First-principles data

Calculations on a Sc2Mg2Ru(001) slab [I4/mmm, #139] with r²SCAN+rVV10 yield a work function of 3.3 eV.
Calculations on KNaSi2O5 [P-1, #2] with r²SCAN+rVV10 yield a shear modulus of 26 GPa and a Young's modulus of 62 GPa.
With optB86b-vdW, we obtain for tantalum disulphide [P63mc, #186] a volume of 19 Å³/atom. Experiment gives TaS2 (Fmm2) a volume of 35.06 Å³/atom (diffraction).
With RPA, on RPBE's structures, we obtain for the (100) surface of PdGeSb [P21/c] (sites: 2) an adsorption energy of H in the RPA of 0.15 eV, an adsorption energy of CO in the RPA of -0.40 eV and an adsorption energy of H less that of CO in the RPA of 0.56 eV.
With r²SCAN+rVV10, we obtain for RbTlBi2Se4 [R-3m, #166] a magnetic moment of 0.0 μB/atom.
With r2SCAN, we obtain for Li8Ca5MgSi4N12 [P2/m, #10] (gap: HSE06, wavelength: 589, thickness: 500) a calculated Kane energy of the transition across the least direct gap of 0.00 eV.
With PBEsol, we obtain for Sr8Pd [Fm-3m, #225] a volume of 47 Å³/atom.
With r2SCAN, we obtain for a Fe3Rh2Al(103) slab [P4/mmm, #123] a work function of 4.8 eV.
With r2SCAN, we obtain for Mn2FeNiGe2 [P21/m] a shear modulus of 47 GPa and a Young's modulus of 126 GPa.
Calculations on RbIn(CO3)(OH)2 [Cmcm, #63] with r²SCAN+rVV10 yield a calculated band gap of 4.0 eV.
With HSE06, we obtain for MgZn2Be3Te6 [I-42d, #122] a calculated least direct gap of 2.85 eV.
With r²SCAN+rVV10, we obtain for the (0001) surface of TlZr2AsSe2 [P-6m2] a work function of 2.9 eV.
With r2SCAN, we obtain for Zn8Ga3CrO8N4 [P1, #1] a formation energy of -1.3 eV/atom.
Calculations on MnO(PO4) [Pnma] with r²SCAN+U yield a density of 3.58 g/cm³ and an energy above competing phases of 165 meV/atom.
With RPBE, we obtain for a Sc2SiTe(10-14) slab [R-3m, #166] (slab: large) an adsorption energy of H by RPBE of -0.07 eV, an adsorption energy of S by RPBE of -1.51 eV and an adsorption energy of H less that of S by RPBE of 1.45 eV.
Calculations on Ni2RhSb2Te2 [P-3m1] with r2SCAN yield a formation energy of -0.3 eV/atom.